DFT results

With HSE06, we obtain for BiNbO4 [P21] a calculated lowest direct bandgap of 4.21 eV. As measured, BiNbO4 (P-1) has a band gap of 3.36 eV (powder, diffuse reflectance).